Computed values

[r2SCAN+rVV10] Cu3S3V [#194]: density = 4.82 g/cm³, energy above competing phases = 361 meV/atom, cohesive energy = 4.10 eV/atom, states at Fermi level = 0.41 per eV per atom
[r2SCAN meta-GGA] Be4FeNb(111) [#216]: surface energy = 2.44 J/m²
[r2SCAN+DMFT at 600 K with a fixed double counting, paramagnetic] CoIn2Y [#51], double counting: fixed, bands: r2scan, kelvin: 600: paramagnet's gap by DMFT = 0.0 eV
[r2SCAN+rVV10] FeIn2SSe3 [#1]: largest atomic moment = 2.91 μB, magnetisation = 0.00 T, lead of parallel spins over the best other order = -360 meV per magnetic atom
[r2SCAN meta-GGA] AlCo8 [#139]: shear modulus = 92 GPa, Young's modulus = 239 GPa
[r2SCAN+rVV10] CoLa2Sb3 [#129]: magnetic moment = 0.00 μB per atom
[r2SCAN+U] AgCo2O4 [#13]: largest atomic moment = 1.07 μB, magnetisation = 0.00 T, lead of parallel spins over the best other order = -11 meV per magnetic atom
[r2SCAN meta-GGA] Fe8Nb3Zr(01-11) [#156]: surface energy = 2.64 J/m²
[PBEsol+DMFT at 600 K with a fixed double counting, paramagnetic] Hf2Mn5Mo3Zr2 [#187], double counting: fixed, kelvin: 600: paramagnet's gap by DMFT = 0.0 eV, mass enhancement by DMFT = 2.90, electronic heat capacity coefficient γ by DMFT, per formula unit = 153.6 mJ/(mol K²), lasting local moment by DMFT = 1.90 μB, instantaneous local moment by DMFT = 2.76 μB
[r2SCAN meta-GGA] FeGe [#216], spin-unpolarized: volume = 18.0 Å³ per atom; vs experiment: FeGe (P213): volume 12.89 Å³/atom (diffraction)
[r2SCAN+rVV10] GeTeTl(01-12) [#166] (remark: perhaps lowered by a distortion): surface energy = 0.26 J/m²
[r2SCAN+rVV10] LiAsSe2 [Cc]: bulk modulus = 25 GPa
[r2SCAN meta-GGA] SrYScO4 [P-62m]: formation energy = -3.59 eV per atom
[r2SCAN meta-GGA] ScW [#13] (remark: the magnetic order is undecided): magnetic moment = 0.00 μB per atom
[r2SCAN meta-GGA] LaN8Ti4Y2 [#139]: calculated band gap = 0.00 eV
[r2SCAN meta-GGA] CTaTi2 [#194]: volume = 14.3 Å³ per atom